Zn₅Se₄Te (R3m, #160) / LDA / softest optical mode frequency at q = 0 (negative if unstable): 32.12 1/cm
Ge₂WCrTe₆ (R3, #146) / PBE+D3(BJ) / volume per atom: 26.2 A^3/atom
β-Ge₃N₄ (P6₃/m, #176) / PBEsol / volume per atom: 12.4 A^3/atom
W (Im-3m), Mo substituting for W, 12.5% Mo / revPBE / mean density of states in a window of roughly ±0.4 eV centred on E_F: 0.507 states/eV per atom
InS, P substituting for S in a sheet, 25% P / PBEsol (remark: doubtful) / work function φ: 5.57 eV
SnSSe (C2/m, #12), 2D sheet, 1 layer / HSE06@PBE / calculated direct band gap: 1.640 eV
TbAuCu₄ (F4̄3m, #216), Hf-for-Tb substitution (HfTb), 1 in 4 / PBE / mean density of states in a window of roughly ±0.4 eV centred on E_F: 1.062 states/eV per atom / spin polarization near the Fermi level: -55.94 % / total spin moment per cell: 17.78 Bohr magnetons / max. atomic spin moment m_s: 5.775 Bohr magnetons
Al₈Sb₃As₃Bi₂ (Fmm2, #42) / PBE / formation enthalpy: -0.19 eV per atom
NbRu₂Al (Fm3̄m, #225) / SevenNet-l3i5 (machine-learned potential) / formation enthalpy: -0.65 eV per atom
WMoS₄ (Pm, #6), 2D sheet, 3 layers / LDA (remark: doubtful) / VBM depth below vacuum: 5.49 eV
CdZnSe₂ (Pmc2₁, #26) / HSE03 / calculated largest energy gap near the Fermi level: 1.604 eV / calculated energy gap between occupied and unoccupied states: 1.604 eV; vs measured: CdZnSe2 (alloy, F-43m): band gap = 2.1 eV (experimental value quoted from Adachi's 2009 compilation)
ZrSnS₂Se₂ (Pm, #6) / PBE+D3(BJ) / volume per atom: 23.9 A^3/atom
Ge₇Si₅ (P1, #1), neutral Si-site vacancy (VSi) (next to 4 Ge), 36-atom cell, Ge-rich / LAK (remark: doubtful: it includes the strain energy of another functional's geometry) / formation energy: 3.27 eV
TaVO₄ (Cmmm, #65), (100) facet, 9.8 Å film / vdW-DF (remark: doubtful: it includes the strain energy of another functional's geometry) / specific surface energy: 1.22 J/m2
NaLiTa₂O₆ (R3, #146) / LDA / volume per atom: 11.5 A^3/atom
Ru₃Al (Fm3̄m, #225), neutral Al-site vacancy (VAl), 32-atom cell / LDA / average outward displacement of the defect's nearest neighbors: -0.022 Å / largest displacement magnitude among host-lattice atoms: 0.086 Å
Pt₂S₂SeTe (P3m1, #156) / LDA / mean density of states in a window of roughly ±0.2 eV centred on E_F: 0.273 states/eV per atom
CdZnSeTe (R3m), neutral Cd-on-Te antisite, 28-atom cell, from the pure elements / PET-OMat-S+D3(BJ) (machine-learned potential) / formation energy: 3.24 eV
sphalerite-type CdSe, (110) facet, 4.4 Å film / PBE / VBM depth below vacuum: 5.75 eV; vs measured: CdSe (phase not stated): ionisation energy = 6.62 eV (single crystal, (110) face, 1x1 surface)
Sr3Ir2O7 (Ccce), neutral H interstitial, 48-atom cell / r2SCAN / mean density of states in a window of roughly ±0.4 eV centred on E_F: 0.442 states/eV per atom
PdCo₃Si₈ (Cmmm, #65), neutral interstitial N atom (Nᵢ), 24-atom cell / r2SCAN / mean density of states in a window of roughly ±0.4 eV centred on E_F: 0.226 states/eV per atom
GaAl₂PAs₂ (Imm2, #44), (100) facet, 8.0 Å film / PBE / calculated E_gap: 1.23 eV
La₂MnSb₄ (P4̄m2, #115), neutral La interstitial (Laᵢ), 28-atom cell / vdW-DF / mean density of states in a window of roughly ±0.4 eV centred on E_F: 0.425 states/eV per atom / total spin moment per cell: 0.002 Bohr magnetons / max. atomic spin moment m_s: 3.957 Bohr magnetons
SiGe₂N₄ (P2₁/m, #11), neutral N-site vacancy (VN) (site 2 of 4), 28-atom cell / PBE / calculated largest energy gap near the Fermi level: 0.845 eV / calculated energy gap between occupied and unoccupied states: 0.000 eV
YAl3N4 (C2/m), (100) surface, 14.8 Å film / PBE / specific surface energy: 1.90 J/m2
CuSnO₂ (P4mm, #99), 2D sheet, 1 layer / PBE+D3(BJ) / cleaving energy: 0.36 J/m2
zinc-blende TiC, neutral interstitial H atom (Hᵢ), 32-atom cell, Ti-rich / r2SCAN (remark: doubtful: it includes the strain energy of another functional's geometry) / formation energy: 0.05 eV
LiCo₃Fe₃SiGe₃ (R3m, #160) / rSCAN / mean density of states in a window of roughly ±0.4 eV centred on E_F: 0.599 states/eV per atom / spin polarization near the Fermi level: -37.24 % / max. atomic spin moment m_s: 2.489 Bohr magnetons
Sn₂GeSe₆, neutral Sn on the Se site (SnSe) (next to 1 Ge and 2 Sn) in a sheet, 27-atom cell / HSEsol / calculated largest energy gap near the Fermi level: 0.771 eV / calculated energy gap between occupied and unoccupied states: 0.407 eV
Al₂AsBi (P3m1, #156), (112̄0) facet, 12.8 Å film / PBE+D3 / VBM depth below vacuum: 4.39 eV
In₃AlGaN₂As₃ (Cm, #8), (010) facet, 3.9 Å film / LDA / electron affinity (EA): 3.82 eV
D022 NbNi₃, (100) facet, 3.6 Å film / vdW-DF-C09 / calculated E_gap: 0.00 eV